Calculated properties

With DFT (PBE), we obtain for trigonal SbGaP2 (P3m1, No. 156) a theoretical density of 3.879 g/cc, a mean nearest-neighbour (NN) spacing of 2.465 angstrom, a length of lattice vector a of 3.847 angstrom, a c lattice constant of 8.464 angstrom and an average nearest-neighbor distance at the 4-coordinate Sb site of 2.922 angstrom.
Calculations on matlockite-type CaFI (P4/nmm, No. 129) with DFT (PBEsol) yield a theoretical density of 4.338 g/cc, a mean nearest-neighbour (NN) spacing of 2.649 angstrom, a length of lattice vector a of 3.966 angstrom, a c lattice constant of 9.053 angstrom and an average nearest-neighbor distance at the 13-coordinate I site of 3.621 angstrom.
With DFT (PBEsol), we obtain for L12 FeNi3 (+1.5% uniaxial strain parallel to [001]) a theoretical density of 9.039 g/cc, a mean nearest-neighbour (NN) spacing of 2.453 angstrom, a shortest Fe–neighbor distance in the first coordination shell of 2.453 angstrom, a longest Fe bond length in the first coordination shell of 2.478 angstrom and a ⟨ε⊥⟩ of -0.514 %.
With DFT (PBE), we obtain for hexagonal MnFe2Pt (P-6m2, No. 187) (remark: doubtful) a theoretical density of 11.96 g/cc, a mean nearest-neighbour (NN) spacing of 2.518 angstrom, a length of lattice vector a of 2.632 angstrom, a c lattice constant of 8.370 angstrom and an average nearest-neighbor distance at the 12-coordinate Pt site of 2.663 angstrom.
Calculations on rhombohedral Au2In3Bi (R3m, No. 160) with DFT (PBEsol) yield a theoretical density of 10.63 g/cc, a mean nearest-neighbour (NN) spacing of 2.835 angstrom, a length of lattice vector a of 4.675 angstrom, a c lattice constant of 23.45 angstrom and an average nearest-neighbor distance at the 4-coordinate Bi site of 2.937 angstrom.
Calculations on rhombohedral LaYFe2O6 (R32, No. 155) with DFT (PBE) yield a theoretical density of 6.355 g/cc, a mean nearest-neighbour (NN) spacing of 2.038 angstrom, a length of lattice vector a of 5.494 angstrom, a c lattice constant of 13.06 angstrom and an average nearest-neighbor distance at the 6-coordinate Fe site of 1.969 angstrom.
With DFT (PBEsol), we obtain for GeAl2O4 (Fd-3m) a theoretical density of 4.242 g/cc, a mean nearest-neighbour (NN) spacing of 1.974 angstrom, a length of lattice vector a of 8.420 angstrom and an average nearest-neighbor distance at the 4-coordinate Ge site of 2.115 angstrom.
With DFT (PBEsol), we obtain for Mo4PtNi3 (P4/mmm) a theoretical density of 11.78 g/cc, a mean nearest-neighbour (NN) spacing of 2.617 angstrom, a length of lattice vector a of 3.707 angstrom, a c lattice constant of 7.742 angstrom and an average nearest-neighbor distance at the 12-coordinate Mo site of 2.661 angstrom.
Calculations on orthorhombic NbAg (Cmmm, No. 65) with DFT (PBEsol) yield a theoretical density of 9.860 g/cc, a mean nearest-neighbour (NN) spacing of 2.701 angstrom and an average nearest-neighbor distance at the 14-coordinate Nb site of 2.992 angstrom.
Calculations on tetragonal MgAg2SiTe4 (I-4, No. 82) with DFT (PBEsol) yield a theoretical density of 5.322 g/cc, a mean nearest-neighbour (NN) spacing of 2.623 angstrom, a length of lattice vector a of 6.281 angstrom, a c lattice constant of 12.31 angstrom and an average distance from the Te site to its first coordination shell of 2.541 angstrom.
With DFT (PBE), we obtain for In3AlN2As2 (R3m) a theoretical density of 5.458 g/cc, a mean nearest-neighbour (NN) spacing of 2.289 angstrom, a length of lattice vector a of 3.865 angstrom, a c lattice constant of 38.76 angstrom and an average nearest-neighbor distance at the 4-coordinate N site of 2.279 angstrom.
With DFT (PBEsol), we obtain for Si3P4 (P63/m) a theoretical density of 2.325 g/cc, a mean nearest-neighbour (NN) spacing of 2.242 angstrom, a length of lattice vector a of 9.697 angstrom, a c lattice constant of 3.651 angstrom and an average nearest-neighbor distance at the 3-coordinate P site of 2.248 angstrom.
Calculations on hexagonal CsZnBr3 (P63/mmc, No. 194) with DFT (PBEsol) yield a theoretical density of 4.719 g/cc, a mean nearest-neighbour (NN) spacing of 2.836 angstrom, a length of lattice vector a of 7.496 angstrom, a c lattice constant of 6.335 angstrom and an average nearest-neighbor distance at the 6-coordinate Zn site of 2.607 angstrom.
Calculations on CaH2 (P4/nmm) (at 16 GPa) with DFT (PBE) yield a theoretical density of 2.438 g/cc, a mean nearest-neighbour (NN) spacing of 2.130 angstrom and a shortest distance between calcium and a neighbouring atom of 2.089 angstrom. As measured, CaH2 (distorted PbCl2 type, Pnma) at ambient pressure has a density of 1.9 g/cm³.
Calculations on orthorhombic perovskite barium metaplumbate (initial space group C2/m) with DFT (PBEsol) yield a theoretical density of 8.246 g/cc, a mean nearest-neighbour (NN) spacing of 2.278 angstrom, a length of lattice vector a of 6.038 angstrom, a lattice parameter b of 8.541 angstrom, a c lattice constant of 6.131 angstrom and a shortest distance between lead and a neighbouring atom of 2.177 angstrom. Experimentally, it has a = 6.007, b = 8.476, c = 6.063 Å (diffraction, on the paper's own axes). Experimentally, BaPbO3 (perovskite type) has a density of 8.352 g/cm³ (X-ray cell volume).
Calculations on orthorhombic Pb4Mn4PAs3 (Pmm2, No. 25) with DFT (PBEsol) yield a theoretical density of 9.042 g/cc, a mean nearest-neighbour (NN) spacing of 2.558 angstrom, a length of lattice vector a of 3.726 angstrom, a lattice parameter b of 4.222 angstrom, a c lattice constant of 15.23 angstrom and an average distance from the Pb site to its first coordination shell of 3.347 angstrom.
With DFT (PBE), we obtain for CsTlI3 (Pm-3m) a theoretical density of 4.802 g/cc, a mean nearest-neighbour (NN) spacing of 3.403 angstrom, a length of lattice vector a of 6.285 angstrom and an average nearest-neighbor distance at the 2-coordinate I site of 3.143 angstrom.
Calculations on InGa4P5 (R3m) with DFT (PBE) yield a theoretical density of 4.150 g/cc, a mean nearest-neighbour (NN) spacing of 2.397 angstrom, a length of lattice vector a of 3.956 angstrom, a c lattice constant of 48.60 angstrom and an average nearest-neighbor distance at the 4-coordinate P site of 2.426 angstrom.
With DFT (r2SCAN), we obtain for tetragonal Au2HgSiTe4 (I-42m, No. 121) a theoretical density of 7.605 g/cc, a mean nearest-neighbour (NN) spacing of 2.644 angstrom, a length of lattice vector a of 6.353 angstrom, a c lattice constant of 12.26 angstrom and an average nearest-neighbor distance at the 4-coordinate Au site of 2.721 angstrom.
Calculations on orthorhombic KLaZr2O6 (Amm2, No. 38) with DFT (PBEsol) yield a theoretical density of 5.409 g/cc, a mean nearest-neighbour (NN) spacing of 2.178 angstrom, a length of lattice vector a of 8.301 angstrom, a lattice parameter b of 5.787 angstrom, a c lattice constant of 5.834 angstrom and an average nearest-neighbor distance at the 6-coordinate Zr site of 2.078 angstrom.
Calculations on tetragonal FeCoPdNi (P4mm, No. 99) with DFT (PBE) yield a theoretical density of 9.326 g/cc, a mean nearest-neighbour (NN) spacing of 2.479 angstrom, a length of lattice vector a of 2.875 angstrom, a c lattice constant of 6.027 angstrom and an average nearest-neighbor distance at the 14-coordinate Pd site of 2.763 angstrom.
Calculations on hexagonal potassium peroxide (P-62m, No. 189) with DFT (PBEsol) yield a theoretical density of 2.577 g/cc, a mean nearest-neighbour (NN) spacing of 2.074 angstrom, a length of lattice vector a of 6.994 angstrom, a c lattice constant of 5.029 angstrom and an average nearest-neighbor distance at the 6-coordinate K site of 2.706 angstrom. Experimentally, KO (Cmce) has a density of 2.4 g/cm³.
With DFT (PBEsol), we obtain for CsCl-type LiAu (Pm-3m) a theoretical density of 11.80 g/cc, a mean nearest-neighbour (NN) spacing of 2.651 angstrom, a length of lattice vector a of 3.061 angstrom and an average nearest-neighbor distance at the 8-coordinate Li site of 2.651 angstrom.
With DFT (PBEsol), we obtain for MnP (Pnma) (remark: doubtful: the cells may be in different spin or electronic states, so their differences needn't come from the stated change) a theoretical density of 6.443 g/cc, a mean nearest-neighbour (NN) spacing of 2.238 angstrom, a length of lattice vector a of 5.248 angstrom, a lattice parameter b of 2.900 angstrom, a c lattice constant of 5.820 angstrom and an average nearest-neighbor distance at the 6-coordinate Mn site of 2.283 angstrom. In experiments on it, the density is 5.71 g/cm³ and a = 5.26, b = 3.173, c = 5.916 Å (diffraction, on the paper's own axes).